First-principles data

With revTPSS, we obtain for ordered Cd0.75Zn0.25O in Cmmm a theoretical band gap of 0.00 eV. Measurements on Cd0.75Zn0.25O (alloy, Fm-3m) find an optical gap of 2.8 eV.
With HSE, we obtain for Ba3HgN2O in P4/mmm a theoretical band gap of 0.99 eV.
With OFR2, we obtain for TaV2Si6 in C222 (lattice fixed to that of TaNb2Si6) a theoretical band gap of 0.00 eV.
With HSE06+D3(BJ), we obtain for SbH in Ama2 a theoretical band gap of 0.00 eV.
With CAM-B3LYP, we obtain for Bi2S2Se in R-3m (under uniaxial strain of -0.8% in the [1-100] direction) a theoretical band gap of 4.19 eV.
With r2SCAN+rVV10+SOC, we obtain for TaVSn2 in I4mm a theoretical band gap of 0.00 eV.
Calculations on ordered Mg0.75Cd0.25S0.75Se0.25 in Cm with vdW-DF3-opt1 yield a theoretical band gap of 2.32 eV.
Calculations on AgInGeS4 in I-4 with LDA yield a theoretical band gap of 1.40 eV.
With HISS+SOC, we obtain for ordered Hg0.25Cd0.75Te in I-42m a theoretical band gap of 1.08 eV. In experiments on Hg0.25Cd0.75Te (alloy, F-43m), the optical gap is 1.03 eV (film, electrodeposited, annealed at 300 C, optical absorption).
Calculations on tungstenite (WS2) in P6_3/mmc (under uniaxial strain of +1% in the [1-100] direction) with DD-r2SCANH yield a theoretical band gap of 1.49 eV. Measurements on unstrained WS2 (P63/mmc) find a band gap of 1.4 eV (indirect, bulk).
With HSE06+D3(BJ), we obtain for NbW2S4Te2 in Cm (at 4.5 GPa) a theoretical band gap of 0.00 eV.
Calculations on ordered AlP0.25As0.5Sb0.25 in I-42m (under uniaxial strain of +1% in the [100] direction) with HSE yield a theoretical band gap of 1.79 eV.